Computed values

| Formula | Space group | System | experimental value | Method | Remark | Result |
|---|---|---|---|---|---|---|
| Li2CrO4 | Cmcm, no. 63 | - | - | DFT-PBEsol | doubtful | m_e* 2.13 mₑ |
| alpha-quartz SiO2 | P3121 | neutral Si vacancy, 27-atom cell | - | DFT-PBEsol | - | avg. 1NN radial relaxation around the defect (+ outward, − inward) -0.147 angstrom; maximum change in position of a host atom 0.540 angstrom |
| AlBN2 | P3m1, no. 156 | Zn_Al center, 1 in 9 | - | DFT-PBE | doubtful: the moment doesn't fit the electron count, so bands are partly filled on this k-mesh | net spin magnetisation per cell 0.778 μB; largest local magnetic moment (spin contribution) 0.155 μB |
| WMo2S6 | Cm, no. 8 | - | - | MACE-MPA-0+D3(BJ) (machine-learned potential) | - | formation energy -0.98 eV atom⁻¹ |
| C | C2/m, no. 12 | Vac_C⁰ center (site 2 of 2), 36-atom cell | - | DFT (LDA) | doubtful: the moment doesn't fit the electron count, so bands are partly filled on this k-mesh | calculated HOMO-LUMO energy gap ΔE_HL 0.000 eV |
| hexagonal VSi2 | - | (0001) surface plane, 12.6 Å film | - | BLYP | - | magnetic moment 0.15 Bohr magnetons per atom |
| β-Li3PO4 | - | - | formation enthalpy -2096 kJ/mol (powder, 298.15 K, evaluated thermochemical data) | MACE-MPA-0+D3(BJ) (machine-learned potential) | - | formation energy -2.62 eV atom⁻¹ |
| TiNiGe2 | Pmn21, no. 31 | (100) surface plane, 5.8 Å film | - | DFT (LDA) | doubtful: it includes the strain energy of another functional's geometry | surface energy σ 1.50 J m⁻² |
| GaSe | - | Sn_Ga center in a sheet, 1 in 18 | - | DFT-PBEsol | - | E_vac − E_F 4.07 eV |
| BeCdHgSe3 | P3m1, no. 156 | Al_Be center, 1 in 4 | - | DFT (r2SCAN) | - | lattice parameter a 4.134 angstrom; lattice constant c 10.48 angstrom; ⟨d_NN⟩ (dopant site, 4-fold coordination) 2.504 angstrom; atomic volume change ΔΩ/Ω_0 3.713 % |
| In3GaSb2P2 | Cmm2, no. 35 | - | - | PET-MAD-S 1.6 (machine-learned potential) | - | bulk modulus K 54 GPa |
| HfSnGe2Si2N8 | Pm, no. 6 | - | - | DFT-PBE | - | calculated density 5.433 g cm⁻³; mean nearest-neighbour (NN) spacing 1.822 angstrom; lattice parameter a 8.207 angstrom; unit-cell parameter b 3.136 angstrom; lattice constant c 8.223 angstrom; lattice angle β of the conventional cell 118.1 ° |
| WMoSe2Te2 | P-6m2, no. 187 | P_Se center, 12.5% P | - | HSEsol | - | calculated maximum gap around the Fermi energy 0.340 eV; calculated HOMO-LUMO energy gap ΔE_HL 0.000 eV |
| Mg3CdZn4O8 | P3m1, no. 156 | - | - | DFT-PBEsol | - | formation energy -1.88 eV atom⁻¹ |
| MnP-type ZrTe | Pnma, no. 62 | - | - | DFT (LDA) | - | density of electronic states g(E) within roughly 0.2 eV on either side of the Fermi level 0.404 states/eV per atom |
| NbVN2 | Pmm2, no. 25 | neutral vanadium antisite on the Nb site, 32-atom cell | - | DFT-PBE | - | density of electronic states g(E) within roughly 0.4 eV on either side of the Fermi level 0.194 states/eV per atom |
| TiNbCN | R3m, no. 160 | Nb_Ti⁰ center, 28-atom cell | - | DFT-PBEsol | - | density of electronic states g(E) within roughly 0.4 eV on either side of the Fermi level 0.340 states/eV per atom |
| NiSbSe | P213, no. 198 | Vac_Sb⁰ center, 24-atom cell, from the pure elements | - | DFT (r2SCAN) | - | formation energy E_f 1.56 eV |
| FeCo2 | P-6m2 | (11-20) surface, 4.9 Å film | - | DFT (LDA) | - | density of electronic states g(E) within roughly 0.2 eV on either side of the Fermi level 1.168 states/eV per atom; near-E_F spin polarization -61.11 %; largest local magnetic moment (spin contribution) 2.749 μB |
| NiTi2 | Fm-3m, no. 225 | (111) surface plane, 13.3 Å film | - | DFT-PBEsol | - | surface energy σ 1.57 J m⁻² |
| C2As2Te | P-3m1, no. 164 | I_Te center, 1 in 7 | - | DFT (LDA) | - | density of electronic states g(E) within roughly 0.4 eV on either side of the Fermi level 0.247 states/eV per atom |
| CdZnSe2 | Pmn21, no. 31 | - | - | Stillinger-Weber (force field) | - | average volume per atom 25.1 Å³/atom |
| LiSbTi2S6 | R3, no. 146 | Li_Ti⁰ center (site 2 of 2), 30-atom cell, from the pure elements | - | DFT-PBE | - | formation energy E_f 3.29 eV |
| InScO3 | R3c, no. 161 | (11-20) surface plane, 8.2 Å film | - | DFT-PBE | - | surface energy σ 1.24 J m⁻² |